- Sr(VO)2(AsO4)2 (space group P212121): r2SCAN+U heat of formation -2.22 eV/atom
- AgAu18Al17S36 (space group P-3m1): B3LYP (remark: the magnetic order is undecided) maximum local magnetic moment 0.39 μ_B, saturation magnetisation μ_0M_s 0.02 T
- rhombohedral AlBe₃N₃ (space group R3m): r2SCAN meta-GGA heat of formation -1.25 eV/atom
- NiIr3 (space group I4/mmm), (213) surface: r2SCAN meta-GGA E_surf 2.71 J m⁻²
- orthorhombic AgPt₃ (space group Cmmm): r2SCAN meta-GGA V/N 15.6 Å³ per atom [measured: AgPt3 (Pm-3m): volume = 14.83 Å³/atom (diffraction)]
- tetragonal Al₂ZrSi (space group I4̄m2): r2SCAN meta-GGA calculated density 4.39 g/cm3, energy above the convex hull of competing phases 53 meV/atom, cohesive energy 4.85 eV/atom, DOS at the Fermi level 0.21 per eV per atom
- tetragonal Al₅PtCo₉Te₂ (space group I4mm): r2SCAN meta-GGA calculated density 7.99 g/cm3, energy above the convex hull of competing phases 165 meV/atom, cohesive energy 4.41 eV/atom, DOS at the Fermi level 0.34 per eV per atom
- orthorhombic IrWSi (space group Pnma): r2SCAN meta-GGA V/N 14.1 Å³ per atom